Ca5Al5Sn (P-6m2)
functional: r2SCAN
unscreened Drude ħω_p: 2.57 eV
lowest bulk plasmon energy: 12.27 eV
percentage of solar radiation absorbed by an opaque slab: 43 %
visible light transmittance of a 10 nm film: 21 %
hyperbolic window width: 0.00 eV
mean interband ε″ (800–2500 nm): 30

HfMnRu2 (P4/mmm)
functional: r2SCAN
unscreened Drude ħω_p: 4.80 eV
lowest of the three principal unscreened plasma energies: 4.67 eV
lowest bulk plasmon energy: 15.64 eV
percentage of solar radiation absorbed by an opaque slab: 44 %
visible light transmittance of a 10 nm film: 22 %
hyperbolic window width: 0.00 eV

Zr2NbAl (P4/mmm)
functional: r2SCAN
unscreened Drude ħω_p: 4.60 eV
lowest of the three principal unscreened plasma energies: 2.94 eV
lowest bulk plasmon energy: 17.20 eV
percentage of solar radiation absorbed by an opaque slab: 41 %
visible light transmittance of a 10 nm film: 20 %
hyperbolic window width: 0.00 eV

Mg2Ag7Zn2 (Imm2)
functional: r2SCAN
unscreened Drude ħω_p: 6.85 eV
lowest of the three principal unscreened plasma energies: 6.05 eV
lowest bulk plasmon energy: 7.31 eV
plasmonic FOM (−Re ε/Im ε) at 633 nm: 2.9
percentage of solar radiation absorbed by an opaque slab: 16 %
visible light transmittance of a 10 nm film: 37 %

Y8Ge3PSe4 (R-3m)
functional: r2SCAN
unscreened Drude ħω_p: 2.83 eV
lowest of the three principal unscreened plasma energies: 2.74 eV
lowest bulk plasmon energy: 15.95 eV
percentage of solar radiation absorbed by an opaque slab: 64 %
visible light transmittance of a 10 nm film: 44 %
hyperbolic window width: 0.00 eV

Ta6Ru5Pt (Immm)
functional: r2SCAN
unscreened Drude ħω_p: 4.94 eV
lowest of the three principal unscreened plasma energies: 4.67 eV
percentage of solar radiation absorbed by an opaque slab: 39 %
visible light transmittance of a 10 nm film: 16 %
hyperbolic window width: 0.00 eV
mean interband ε″ (800–2500 nm): 35

hexagonal CuS
functional: r2SCAN
unscreened Drude ħω_p: 3.42 eV
lowest of the three principal unscreened plasma energies: 1.42 eV
lowest bulk plasmon energy: 1.77 eV
transparency window width above the plasmon energy: 0.54 eV
percentage of solar radiation absorbed by an opaque slab: 60 %
visible light transmittance of a 10 nm film: 71 %
experiment: CuS (P63/mmc): plasma energy 4.5 eV (nanostructure, Drude fit)

Sc6SnGe2Se3 (C2/m)
functional: r2SCAN
unscreened Drude ħω_p: 2.30 eV
lowest of the three principal unscreened plasma energies: 2.13 eV
lowest bulk plasmon energy: 16.58 eV
percentage of solar radiation absorbed by an opaque slab: 56 %
visible light transmittance of a 10 nm film: 34 %
hyperbolic window width: 0.00 eV

Sc8CAs3S3 (R-3m)
functional: r2SCAN
unscreened Drude ħω_p: 2.95 eV
lowest of the three principal unscreened plasma energies: 2.73 eV
lowest bulk plasmon energy: 17.86 eV
percentage of solar radiation absorbed by an opaque slab: 61 %
visible light transmittance of a 10 nm film: 51 %
hyperbolic window width: 0.00 eV

MgNbRh2 (I4/mmm)
functional: r2SCAN
unscreened Drude ħω_p: 4.29 eV
lowest of the three principal unscreened plasma energies: 2.23 eV
lowest bulk plasmon energy: 10.97 eV
percentage of solar radiation absorbed by an opaque slab: 42 %
visible light transmittance of a 10 nm film: 20 %
hyperbolic window width: 0.00 eV

Y6P5Se (C2/m)
functional: r2SCAN
unscreened Drude ħω_p: 3.45 eV
lowest bulk plasmon energy: 1.05 eV
transparency window width above the plasmon energy: 0.55 eV
percentage of solar radiation absorbed by an opaque slab: 64 %
visible light transmittance of a 10 nm film: 44 %
hyperbolic window width: 0.00 eV

Ca3Au2Al4 (C2/m)
functional: r2SCAN
unscreened Drude ħω_p: 3.77 eV
lowest of the three principal unscreened plasma energies: 2.94 eV
lowest bulk plasmon energy: 11.99 eV
plasmonic FOM (−Re ε/Im ε) at 633 nm: 0.42
percentage of solar radiation absorbed by an opaque slab: 38 %
visible light transmittance of a 10 nm film: 28 %

V2CoPtH (P4/mmm)
functional: r2SCAN
unscreened Drude ħω_p: 4.52 eV
lowest of the three principal unscreened plasma energies: 4.11 eV
lowest bulk plasmon energy: 13.69 eV
percentage of solar radiation absorbed by an opaque slab: 36 %
visible light transmittance of a 10 nm film: 12 %
hyperbolic window width: 0.00 eV

Ti2VNi12Al (P-6m2)
functional: r2SCAN
unscreened Drude ħω_p: 1.63 eV
lowest of the three principal unscreened plasma energies: 1.50 eV
lowest bulk plasmon energy: 13.32 eV
plasmonic FOM (−Re ε/Im ε) at 633 nm: 0.06
percentage of solar radiation absorbed by an opaque slab: 35 %
visible light transmittance of a 10 nm film: 11 %

NiRh2Pd2 (P-3m1)
functional: r2SCAN
unscreened Drude ħω_p: 6.11 eV
lowest of the three principal unscreened plasma energies: 4.70 eV
lowest bulk plasmon energy: 8.66 eV
plasmonic FOM (−Re ε/Im ε) at 633 nm: 0.49
percentage of solar radiation absorbed by an opaque slab: 25 %
visible light transmittance of a 10 nm film: 14 %

Mg2Pd3Bi2 (R3m)
functional: r2SCAN
unscreened Drude ħω_p: 5.03 eV
lowest of the three principal unscreened plasma energies: 4.96 eV
lowest bulk plasmon energy: 12.90 eV
percentage of solar radiation absorbed by an opaque slab: 45 %
visible light transmittance of a 10 nm film: 25 %
hyperbolic window width: 0.00 eV